Calculated properties

With r²SCAN+D4, we obtain for F3O5P3 (space group P1) a volume of 13.3 Å³ per atom.

When Li3O4V (Pmn21) is measured, the volume is 10.65 Å³/atom (diffraction). Calculations on Li3O4V (space group P-43n) with r²SCAN+U yield a volume of 10.2 Å³ per atom.

In experiments on CsCoF3 (R-3m), the volume is 16.69 Å³/atom (diffraction). Calculations on CsCoF3 (space group P63/mmc) with r²SCAN+U yield a volume of 18.1 Å³ per atom.

Experimentally, Ca(IO3)2 (P21/c) has a volume of 15.66 Å³/atom (diffraction). Calculations on Ca(IO3)2 (space group C2/c) with r2SCAN yield a volume of 16.2 Å³ per atom.

Calculations on Mn2N2Zr (space group C2/m) with r²SCAN+rVV10 yield a volume of 12.1 Å³ per atom.

With HSE06, we obtain for BMnO3 (space group C2/c) a volume of 9.1 Å³ per atom.

Calculations on SrB2O3F2 (space group Pmn21) with HSE06 yield a volume of 11.1 Å³ per atom.

With r2SCAN, we obtain for KFeO (space group I4/mmm) a volume of 20.7 Å³ per atom.

Calculations on AsRhTe (space group P213) with r2SCAN yield a volume of 19.9 Å³ per atom.

With r²SCAN+rVV10, we obtain for Ca6I10Te (space group P-1) a volume of 39.9 Å³ per atom.

In the lab, SrCO3 (Pnma) shows a volume of 12.76 Å³/atom (diffraction). Calculations on calcite-type SrCO3 (space group R-3c) with HSE06 yield a volume of 14.5 Å³ per atom.

Calculations on KLiMn2O4 (space group P21/m) with r²SCAN+U+rVV10 yield a volume of 11.1 Å³ per atom.

With r2SCAN, we obtain for HfLuO6Ta (space group P-6) a volume of 9.8 Å³ per atom.

When PbSr (Cmcm) is measured, the volume is 35.66 Å³/atom (diffraction). With PBE, we obtain for PbSr (space group Cmcm) a volume of 37.4 Å³ per atom.

With r2SCAN, we obtain for BaPo2Ra (space group Fd-3m) a volume of 48.7 Å³ per atom.

Calculations on As2Mn (space group Pa-3) with r2SCAN yield a volume of 18.6 Å³ per atom.

With r²SCAN+U, we obtain for Al3Cr2Fe3O12 (space group R-3) a volume of 9.4 Å³ per atom.

Calculations on PbLuO2F (space group Pnma) with r²SCAN+rVV10 yield a volume of 16.2 Å³ per atom.

Measurements on TiO (C2/m) find a volume of 10.80 Å³/atom (diffraction). With r2SCAN, we obtain for alpha-TiO (space group C2/m) a volume of 10.7 Å³ per atom.

Calculations on I6Na3Y (space group R-3) with PBE yield a volume of 40.9 Å³ per atom.

Calculations on Sc2Ti2Mn3Fe5 (space group P-6m2) with r2SCAN yield a volume of 14.5 Å³ per atom.

Calculations on TiV (space group Fd-3m) with PBE yield a volume of 15.3 Å³ per atom.

Experiment gives AgAuCl4 (C2/c) a volume of 24.88 Å³/atom (diffraction). Calculations on AgAuCl4 (space group P21/c) with rev-vdW-DF2 yield a volume of 23.7 Å³ per atom.

With PBE+U, we obtain for Ni2MnF6 (space group P42/mnm) a volume of 12.5 Å³ per atom.

Calculations on Os3Pd4Re5 (space group P3m1) with r2SCAN yield a volume of 14.5 Å³ per atom.

With r2SCAN, we obtain for Zn2TcO4 (space group C2221) a volume of 10.9 Å³ per atom.

Calculations on RbMnCrSe2 (space group I-4m2) with HSE06 yield a volume of 25.8 Å³ per atom.

Calculations on Cl8Ga2Ra (space group I-4) with optB86b-vdW yield a volume of 29.8 Å³ per atom.

In experiments on HoBi2O4Br (P4/mmm), the volume is 17.10 Å³/atom (diffraction). Calculations on HoBi2O4Br (space group P4/mmm) with PBE yield a volume of 17.8 Å³ per atom.

With PBE, we obtain for BeCu3S4Y (space group Pc) a volume of 17.6 Å³ per atom.

With r²SCAN+rVV10, we obtain for Cl3CsIn (space group Fm-3m) a volume of 32.4 Å³ per atom.

Calculations on Ag2FeGaS4 (space group I-4) with r²SCAN+rVV10 yield a volume of 21.0 Å³ per atom.